Computed values

When substitutional As on the S site (As_S) in a sheet of WS₂ (7.14% As doping) is calculated with HSE06, the computed largest energy gap near the Fermi level is 2.034 eV and the computed energy gap between occupied and unoccupied states is 0.000 eV. When substitutional Ag on the Si site (Ag_Si) in ordered Ge₀.₅Si₀.₅O₂ in C222₁, no. 20 (1-in-4 replacement) is calculated with r2SCAN, the computed largest energy gap near the Fermi level is 2.109 eV and the computed energy gap between occupied and unoccupied states is 0.000 eV. We ran PBE+D3(BJ) on substitutional P on the S site (P_S) (site 3 of 3) in ordered W₀.₅Mo₀.₅S₁.₅Se₀.₅ in P3m1, no. 156 (8.33% P doping) and found that its computed largest energy gap near the Fermi level is 0.326 eV and its computed energy gap between occupied and unoccupied states is 0.000 eV. We ran PBEsol0 on a neutral native Pb interstitial (Pbᵢ) in ordered PbS₀.₅Se₀.₅ in R3̄m, no. 166 (28-atom supercell) and found that its computed largest energy gap near the Fermi level is 1.247 eV and its computed energy gap between occupied and unoccupied states is 1.247 eV. Measurements on undoped PbS0.5Se0.5 (alloy, Fm-3m) find a band gap of 0.33 eV (300 K). When substitutional C on the N site (C_N) (site 4 of 6) in InAl₅N₆ in P3m1, no. 156 (16.7% C doping) is calculated with HSE06, the computed largest energy gap near the Fermi level is 0.270 eV and the computed energy gap between occupied and unoccupied states is 0.000 eV. We ran HSE06 on a neutral O vacancy defect (Vac_O) (site 7 of 7) in CaFeP₂O₇ in P1̄, no. 2 (44-atom supercell) (remark: doubtful) and found that its computed largest energy gap near the Fermi level is 3.359 eV. When KO3Br in R3m is calculated with PBE, the computed largest energy gap near the Fermi level is 3.992 eV and the computed energy gap between occupied and unoccupied states is 3.992 eV. When a neutral Sc vacancy defect (Vac_Sc) (site 1 of 4) in Sc₄InAlN₆ in Cm, no. 8 (36-atom supercell) is calculated with PBEsol (remark: doubtful: the moment doesn't fit the electron count, so bands are partly filled on this k-mesh), the computed largest energy gap near the Fermi level is 1.137 eV and the computed energy gap between occupied and unoccupied states is 0.000 eV. We ran PBEsol on Ga₂TiO₅ in C2/c, no. 15 and found that its computed largest energy gap near the Fermi level is 2.238 eV and its computed energy gap between occupied and unoccupied states is 2.238 eV. We ran HSE06 on a neutral S-on-Se antisite defect (S_Se) in TiSnS₃Se in P3m1, no. 156 (24-atom supercell) and found that its computed largest energy gap near the Fermi level is 0.631 eV and its computed energy gap between occupied and unoccupied states is 0.631 eV. We ran HSE06 on substitutional vanadium on the W site in 2H-WSe₂ in P6₃/mmc, no. 194 (doped with 25% vanadium and biaxially strained by -0.5% in the (0001) plane) (remark: doubtful) and found that its computed largest energy gap near the Fermi level is 0.427 eV. In the lab, undoped WSe2 (2H, P63/mmc) shows a band gap of 1.2 eV. We ran PBEsol0 on a neutral O vacancy defect (Vac_O) (next to 2 Fe and 2 Sc) in FeScO₃ in R32, no. 155 (40-atom supercell) (remark: doubtful) and found that its computed largest energy gap near the Fermi level is 2.143 eV. When substitutional Al on the Mg site (Al_Mg) (next to 6 Se) in Mg₃SSe₂ in P3̄m1, no. 164 (8.33% Al doping) is calculated with WC, the computed largest energy gap near the Fermi level is 0.779 eV and the computed energy gap between occupied and unoccupied states is 0.000 eV. When a neutral O vacancy in a sheet of SnO (36-atom cell) is calculated with PW91, the computed largest energy gap near the Fermi level is 1.456 eV and the computed energy gap between occupied and unoccupied states is 1.456 eV. When substitutional As on the Te site (As_Te) in a sheet of ordered InTe₀.₅Se₀.₅ (1-in-9 replacement) is calculated with r2SCAN, the computed largest energy gap near the Fermi level is 1.567 eV and the computed energy gap between occupied and unoccupied states is 0.000 eV. When substitutional Rb on the Cs site (Rb_Cs) in Cs₂LiIrC₆N₆ in Fm3̄m, no. 225 (1-in-4 replacement) is calculated with HSE06@PBE, the computed largest energy gap near the Fermi level is 6.437 eV and the computed energy gap between occupied and unoccupied states is 6.437 eV. We ran HSEsol on Al₃V₃N₈ in R3, no. 146 and found that its computed largest energy gap near the Fermi level is 1.066 eV and its computed energy gap between occupied and unoccupied states is 1.066 eV. When a neutral S vacancy (site 1 of 2) in NbS2Cl2 in C2/m (30-atom cell) is calculated with HSE06@PBE, the computed largest energy gap near the Fermi level is 2.075 eV and the computed energy gap between occupied and unoccupied states is 2.075 eV. Experiment gives undoped NbS2Cl2 (C2/m) a band gap of 1.89 eV (single crystal, 298 K, indirect, optical absorption). We ran HSE06 on substitutional Bi on the Sn site (Bi_Sn) in a sheet of SnSb₂Te₄ (biaxially strained in plane by +1%, doped at 1 in 4) and found that its computed largest energy gap near the Fermi level is 0.650 eV and its computed energy gap between occupied and unoccupied states is 0.000 eV. We ran mBJ on a neutral H interstitial in HfZr3O8 in I-42m (24-atom cell) and found that its computed largest energy gap near the Fermi level is 4.959 eV and its computed energy gap between occupied and unoccupied states is 0.000 eV. We ran HSE06@PBE on a neutral Mg-on-Zn antisite defect (Mg_Zn) (next to 1 S and 3 Se) in ordered Mg₀.₅Zn₀.₅S₀.₇₅Se₀.₂₅ in P3m1, no. 156 (32-atom supercell) and found that its computed largest energy gap near the Fermi level is 3.056 eV and its computed energy gap between occupied and unoccupied states is 3.056 eV. We ran HSE06@PBE on a neutral Zr-on-Ge antisite defect (Zr_Ge) in ZrGeO₄ in Cmmm, no. 65 (24-atom supercell) and found that its computed largest energy gap near the Fermi level is 3.971 eV and its computed energy gap between occupied and unoccupied states is 3.971 eV. When a neutral Zn vacancy defect (Vac_Zn) (3-fold site) in a sheet of Zn₂PI (36-atom supercell) is calculated with HSE06, the computed largest energy gap near the Fermi level is 1.010 eV, the computed energy gap between occupied and unoccupied states is 0.762 eV, the total spin magnetic moment of the cell is 2 μB and the maximum local spin moment is 0.240 μB. We ran PBE on a neutral Hg vacancy defect (Vac_Hg) (site 2 of 3) in ordered Hg₀.₅Cd₀.₅S in Cm, no. 8 (36-atom supercell) and found that its computed largest energy gap near the Fermi level is 0.505 eV and its computed energy gap between occupied and unoccupied states is 0.000 eV. We ran PBEsol on hexagonal diamond Si in P6₃/mmc, no. 194 and found that its computed largest energy gap near the Fermi level is 0.332 eV and its computed energy gap between occupied and unoccupied states is 0.332 eV. Experiment gives it a band gap of 1.2 eV (4-layer polytype, optical transmission). We ran LDA on a neutral Al-on-In antisite defect (Al_In) in ordered In₀.₅Al₀.₅N in R3m, no. 160 (28-atom supercell) and found that its computed largest energy gap near the Fermi level is 1.042 eV and its computed energy gap between occupied and unoccupied states is 1.042 eV. As measured, In0.5Al0.5N (alloy, wurtzite, P63mc) has an optical gap of 2.56 eV (film, sputtered on sapphire, degenerate n-type 10^20-10^21 cm-3, Burstein-Moss shifted). We ran PBE on Hf₂ZrS₆ in P3̄m1, no. 164 and found that its computed largest energy gap near the Fermi level is 0.919 eV and its computed energy gap between occupied and unoccupied states is 0.919 eV. We ran HSE06@PBE on substitutional Bi on the Si site (Bi_Si) (site 3 of 4) in SiO₂ in P1, no. 1 (12.5% Bi doping) and found that its computed largest energy gap near the Fermi level is 4.353 eV, its computed energy gap between occupied and unoccupied states is 1.641 eV, its total spin magnetic moment of the cell is 1 μB and its maximum local spin moment is 0.189 μB. As measured, undoped SiO2 (amorphous) has a band gap of 9.1 eV. When a neutral Ca vacancy defect (Vac_Ca) in CaF₂ in I4/mmm, no. 139 ((001)-oriented, in-plane biaxial strain of +1%, supercell size 24 atoms) is calculated with WC, the computed largest energy gap near the Fermi level is 7.215 eV and the computed energy gap between occupied and unoccupied states is 0.000 eV. Measurements on undoped CaF2 (Fm-3m) find a band gap of 12.0 eV (298 K). When a neutral Si vacancy defect (Vac_Si) (site 6 of 8) in GeSi₂ in Pm, no. 6 (24-atom supercell) is calculated with PBE0, the computed largest energy gap near the Fermi level is 1.621 eV and the computed energy gap between occupied and unoccupied states is 1.621 eV. We ran PBE on substitutional Ga on the Si site (Ga_Si) in zinc-blende Si₀.₅Ge₀.₅ (6.25% Ga doping) (remark: doubtful: the k-points may have missed a band edge, or a crossing of bands) and found that its computed largest energy gap near the Fermi level is 0.601 eV. Measurements on Si0.5Ge0.5 (alloy, amorphous) find an optical gap of 1.45 eV (film, hydrogenated a-Si,Ge:H, about 50 at.% Ge, glow discharge, Tauc plot). We ran HSE06 on a neutral O vacancy in BNbO4 in I41/amd (36-atom cell) and found that its computed largest energy gap near the Fermi level is 2.446 eV and its computed energy gap between occupied and unoccupied states is 1.202 eV.